Computed values

According to HSE06 hybrid DFT, Ag8Cu8HfSe32Sn8Zn7 (P1) has a calculated electronic band gap of 0.2 eV.
At the GGA-PBEsol level, In6O12W (R-3) shows a hydrogenic donor binding energy of 3.0 meV, an effective Bohr radius of a hydrogenic donor of 65.6 Å and an ε_static (point-charge screening) of 37.0.
At the the study of doping limits (r²SCAN, against HSE06's band edges) level, double perovskite MgNd2O6Ti shows an E_CBM − E_pin for n-type doping of 0.19 eV and a p-type doping limit relative to the valence band maximum of 1.69 eV.
At the RPBE level, the (100) facet of fcc Ti shows an adsorption energy of atomic hydrogen at the GGA-RPBE level of -0.72 eV, an adsorption energy of atomic sulfur at the GGA-RPBE level of -3.57 eV and a RPBE adsorption energy difference E_ads(H) − E_ads(S) of 2.85 eV.
At the TASK level, BCNa (P63/mmc) shows a calculated electronic band gap of 1.4 eV.
According to r²SCAN+rVV10, the (0001) surface of NaIrSe2 (P-3m1) has an ionisation energy of 2.1 eV.
At the r2SCAN meta-GGA level, parkerite-type Bi2Rh3S2 shows a formation energy of -0.4 eV/atom.
At the r2SCAN meta-GGA level, Y2SiS (I41/amd) (remark: 95% if the elements aren't told apart) shows a Wulff area ratio A_{hkl}/A_total for the dominant form of 62 %.
At the r2SCAN meta-GGA level, the (301) facet of Dy2Ge2In (P4/mbm) shows a workfunction of 3.8 eV.
According to r²SCAN+rVV10, Cd2S4Si (I-4) has a formation energy of -0.8 eV/atom.
According to r2SCAN meta-GGA, the (110) facet of D03 AlCu3 has a DFT-r2SCAN adsorption energy of atomic fluorine of -1.083 eV.
At the HSE06 hybrid DFT level, Cd2GeSiAs4 (I-4) shows a calculated min. direct gap of 1.01 eV.
At the r²SCAN+rVV10 level, Al2Te3 (R-3c) shows a K0 of 61 GPa.
At the r²SCAN+rVV10 level, 2H-Te2V shows an atomic volume of 26 Å³/atom. As measured, Te2V (C2/m) has a volume of 24.47 Å³/atom (diffraction).
According to r²SCAN, against HSE06's band edges, interstitial Ni in clinoenstatite (MgSiO3) (P21/c) has a donor ionisation energy (EC − ED) of 2.11 eV and a trap depth of the deepest defect level, relative to the nearest band edge of 3.16 eV.
At the r2SCAN meta-GGA level, the (01-12) facet of Li3Sc5Te8 (R-3m) shows a surface energy γ of 0.4 J m-2.
According to r²SCANh, Ag8Hg3Ge4OsTe8S8 (P1) has a D_calc of 6.27 g cm⁻³ and an E_hull (compound itself excluded from the hull) of 132 meV/atom.
According to HSE06 hybrid DFT, Cs2HfO3 (Cmcm) has a calculated electronic band gap of 5.5 eV.
At the r²SCAN+rVV10 level, C2LiN4Sc (Pbcn) shows a G-modulus of 21 GPa and a Young's modulus E of 57 GPa.
At the HSE06 hybrid DFT level, CrF3 (R-3c) shows a calculated electronic band gap of 5.3 eV.
According to r2SCAN meta-GGA, Ag5Sn3Sr2 (Ibam) has a net magnetic moment μ of 0.0 μB per atom.
At the r2SCAN meta-GGA level, the (10-11) facet of Th2Zn17-type Al2Fe15Sm2 (R-3m) shows a DFT-r2SCAN adsorption energy of atomic fluorine of -2.21 eV.
At the r2SCAN meta-GGA level, a neutral oxygen vacancy in LiO4SiTm (Pnma) (at the O-rich extreme) shows a defect formation enthalpy ΔHf of 6.0 eV.
According to r²SCAN+rVV10, NaMgSb (P4/nmm) has a formation energy of -0.6 eV/atom.
According to r²SCAN+rVV10, Zn2TeS (P3m1) has a formation energy of -0.7 eV/atom.
At the r2SCAN meta-GGA level, the (111) surface of CuBC4N4 (P-43m) (remark: may be polar) shows a surface energy γ of 0.4 J m-2.
According to r2SCAN meta-GGA, HfO2 (P42/nmc) has a D_calc of 10.57 g cm⁻³, an E_hull (compound itself excluded from the hull) of 49 meV/atom and an atomisation energy per atom of 7.80 eV/atom. Experimentally, HfO2 (phase not stated) has a cohesive energy of 7.98 eV per atom (atomization enthalpy at 298 K, from measured heats, thermochemical cycle). Experimentally, HfO2 (tetragonal, P42/nmc) has a density of 10.01 g/cm³ (high-temperature phase).
At the a hydrogen-like model (on r²SCAN's band mass) level, the hydrogen interstitial in pyrochlore Cd2O7Ta2 (remark: a hydrogen-like estimate) shows a donor ionisation energy (EC − ED) of 0.00 eV and a trap depth of the deepest defect level, relative to the nearest band edge of 0.00 eV.
According to HSE06 hybrid DFT, smithsonite (CO3Zn) has a calculated min. direct gap of 6.84 eV.
According to HSE06 hybrid DFT, cubic O3PbTi (Pm-3m) has a calculated min. direct gap of 2.73 eV, a D_calc of 8.34 g cm⁻³ and an E_hull (compound itself excluded from the hull) of 46 meV/atom. In the lab, O3PbTi (P4mm) shows a density of 7.9 g/cm³ (single crystal).
According to r2SCAN meta-GGA, Mn2Nb Laves phase has a site magnetic moment (max.) of 2.98 Bohr magnetons, a volume magnetization μ0M of 0.00 T and a modulus of the electron spin polarization P(EF) of 0.00 %.
According to r2SCAN meta-GGA, the (101) facet of LiRu6Ta5 (Immm) has a workfunction of 4.0 eV.